Computed values

| Compound | Symmetry | Case | Functional | Remark | Result | experiment |
|---|---|---|---|---|---|---|
| Mg3CuO4 | C2/m | - | vdW-DF-C09 | doubtful: it includes the strain energy of another functional's geometry | formation energy per atom -2.45 eV per atom | - |
| ordered Mo0.5W0.5O3 | P4/mmm | - | DFT (r2SCAN) | doubtful | hole effective mass (harmonic mean over directions) 1.826 m₀ | - |
| GaB7N8 | Imm2 | 1.5 GPa | rev-vdW-DF2 | - | hole effective mass (harmonic mean over directions) 0.808 m₀ | - |
| Ca2SnTiO6 | P4/mmm | - | rigid-ion Morse (force field) | - | G_Hill 99.33 GPa; VRH Young's modulus 248.6 GPa; C11 301.8 GPa; C12 96.35 GPa; C13 98.91 GPa; C33 308.7 GPa | - |
| HfTi3Si8 | Imm2 | - | DFT (r2SCAN) | - | mean density of states in a window of roughly ±0.4 eV centred on EF 0.260 states/eV per atom | - |
| L12 Ni3Fe | Pm-3m | +2% (001) biaxial strain | DFT-PBEsol | - | volume 10.8 Å³ per atom | unstrained Ni3Fe (Pm-3m): volume = 11.14 Å³/atom (diffraction) |
| Sb2Se5 | P21/c | - | DFT (r2SCAN) | - | hole effective mass (harmonic mean over directions) 1.287 m₀ | - |
| L12 LaTl3 | - | - | WC | - | formation energy per atom -0.40 eV per atom | formation enthalpy = -43.27 kcal/mol, or -0.4691 eV/atom (AuCu3 type, 298 K, DTA) |